Simulation summary

* TlMnF3 (Pm-3m), +2% uniaxial strain along [001], other dimensions held: mBJ (remark: doubtful) directionally averaged hole effective mass (harmonic mean) 5.115 m_0
* hexagonal RhCo6Al (P-6m2): LDA magnetic moment per atom 1.1 Bohr magnetons per atom
* Ba2OsBiO6 (R-3): MACE-MPA-0 (machine-learned potential) volume 16 A^3/atom
* hexagonal CaInSn (P63/mmc), at 1 GPa: r2SCAN-L calculated VBM–CBM gap 0.0 eV
* triclinic ZnSnGePAs (P1): r2SCAN bulk elastic modulus 64 GPa
* Na2O (Fd-3m), -2% biaxial strain in the (111) plane: r2SCAN+D3(BJ)-ATM volume 40 A^3/atom; vs experiment: unstrained Na2O (Fm-3m): volume 14.25 Å³/atom (diffraction)
* tetrarooseveltite (BiAsO4): HSE06 average electron effective mass 0.54 m_0
* monoclinic AgAlSiTe2Se2 (C2), C2 order with 33% unlike pairs: HSE06 energy relative to the C2 ordering with 100% unlike pairs 26.92 meV atom⁻¹
* Ag2AlGaO4 (P2/m), on the lattice of Ag2ScAlO4: HSE06 calculated min. direct gap 2.348 eV
* monoclinic MnIrZn4 (C2/m), +0.5% uniaxial strain along [100]: PBEsol+DMFT largest long-lived d-shell local moment in the paramagnetic state 3.329 Bohr magnetons, largest instantaneous d-shell moment m_inst 3.479 Bohr magnetons
* CdSb2S4 (R-3m): r2SCAN+D3(BJ) directionally averaged hole effective mass (harmonic mean) 1.169 m_0
* double perovskite Ca3WO6, +2.4% uniaxial strain along [100]: LC-ωPBE calculated VBM–CBM gap 10.2 eV; vs experiment: unstrained Ca3WO6 (P21/c): band gap 3.6 eV (powder, diffuse reflectance)
* cubic CoAg7 (Fm-3m): HSE06 (remark: not the ground state) bulk elastic modulus 92 GPa
* Ag2Mo2O7 (P-1): HSE06 (remark: doubtful: the cell may not be fully relaxed) bulk elastic modulus 31 GPa
* rhombohedral Ti3Te4 (R-3): PET-OMat-S (machine-learned potential) frequency of the lowest Γ-point optical mode (negative values denote imaginary frequencies) 60.84 cm^-1
* rhombohedral ordered In0.75Al0.25P (R-3m): LDA calculated VBM–CBM gap 0.0 eV; vs experiment: In0.75Al0.25P (alloy, P63mc): band gap 2.05 eV (nanostructure, 300 K, cathodoluminescence)